Simulation summary

crystal  space group  system  theory  remark  result  observed
CdHg<sub>5</sub>S<sub>4</sub>Se<sub>2</sub>  P1, No. 1  -  BEEF-vdW  -  E<sub>f</sub> -0.16 eV/atom  -
SnTiO<sub>3</sub>  P2<sub>1</sub>/m, No. 11  -  PET-OMAD-S (machine-learned potential)  -  K<sub>0</sub> 45 GPa  SnTiO3 (R-3): bulk modulus 23 GPa (synchrotron powder diffraction in a diamond anvil cell to 19 GPa)
Ta<sub>2</sub>MoSe<sub>4</sub>Te<sub>2</sub>  P3m1, No. 156  -1.2% strain applied along the [11-20] axis  DFT-HSE06  -  density of states within about 0.2 eV of the Fermi energy 0.554 states/eV per atom  -
Ti<sub>3</sub>Ir<sub>2</sub>ZnGa<sub>2</sub>Al  Amm2, No. 38  -  DFT-PBEsol  without LO-TO splitting  highest optical phonon frequency at Γ 346 cm-1  -